Formula, Space group, Case, Functional, Remark, Result, measured
SiC (silicon carbide), "R3m, rhombohedral", -, DFT-PBEsol, -, heat of formation 0.47 eV atom⁻¹, "SiC (3C, F-43m): formation enthalpy = -62.7 kJ/mol, or -0.325 eV/atom (298 K)"
ordered GaTe0.25Se0.75, "P3m1, trigonal", -1.5% uniaxial strain along [1-100], PBE+D3(BJ), -, average electron effective mass 0.10 m_0, -
CdMn3Te4, "P-3m1, trigonal", no spin, vdW-DF-C09, -, electronic DOS in a window of about ±0.4 eV centered on the Fermi energy 1.046 states/eV per atom, -
V2NbMoO8, Cmmm, +0.8% uniaxial strain along [001], DFT-PBEsol, -, maximum first-shell V–neighbour separation r_max 1.962 Å; average Poisson strain -0.232 %, -
TaMoSe4, P-6m2, -, DFT (r2SCAN), -, electronic DOS in a window of about ±0.2 eV centered on the Fermi energy 0.414 states/eV per atom, -
Au6In4SnBi, "C2/m, monoclinic", -3.6% biaxial strain in the (010) plane, DFT-PBE, -, maximum first-shell Au–neighbour separation r_max 3.117 Å; strain along the (010) plane normal 5.911 %, -
Ta2NbPS10, "Pmm2, orthorhombic", -, DFT-PBE, doubtful: the cell's symmetry or starting geometry may have kept it from a lower structure, electronic DOS in a window of about ±0.4 eV centered on the Fermi energy 0.422 states/eV per atom, -
rutile ZnF2, P42/mnm, -, DFT-PBE, doubtful: it includes the strain energy of another functional's geometry, heat of formation -2.27 eV atom⁻¹, "formation enthalpy = -764.4 kJ/mol (298 K, fluorine bomb calorimetry)"
Li4Cd2CS2, "P4/mmm, tetragonal", -, PET-MAD-S 1.6 (machine-learned potential), -, stiffness matrix element C11 96.80 GPa; stiffness matrix element C12 66.58 GPa; stiffness matrix element C13 19.88 GPa; stiffness matrix element C33 55.05 GPa; stiffness matrix element C44 21.30 GPa, -
gamma-GaSe, R3m, -0.75% biaxial strain in the (0001) plane, rVV10, without LO-TO splitting, highest Γ-point phonon frequency 290 cm-1, "unstrained GaSe (γ, R3m): highest zone-centre phonon = 307.4 cm⁻¹ (single crystal, 298 K, A1 mode, Raman scattering)"
CdMnTe2, R3m, -, PET-OMat-S (machine-learned potential), not the ground state, heat of formation -0.28 eV atom⁻¹, -
HfNbCN, "R3m, rhombohedral", +4.5% biaxial strain in the (0001) plane, PW91, -, electronic DOS in a window of about ±0.2 eV centered on the Fermi energy 0.365 states/eV per atom; mean magnitude of the group velocity on the Fermi surface 6.407 10⁵ m/s, -
ordered Na0.5Li0.5Cl0.5I0.5, "R3m, rhombohedral", -, DFT (LDA), -, atomic volume 22.7 Å³/atom, -
WSMoO9, "P2/m, monoclinic", -, revTPSS, doubtful, electronic DOS in a window of about ±0.4 eV centered on the Fermi energy 0.143 states/eV per atom, -
chalcopyrite AGS, "I-42d, tetragonal", -, DFT (LDA), -, atomic volume 20.5 Å³/atom, volume = 21.30 Å³/atom (diffraction)
MnFeAs, "P4/nmm, tetragonal", -, PET-OMat-S (machine-learned potential), -, atomic volume 13.6 Å³/atom, volume = 14.00 Å³/atom (diffraction)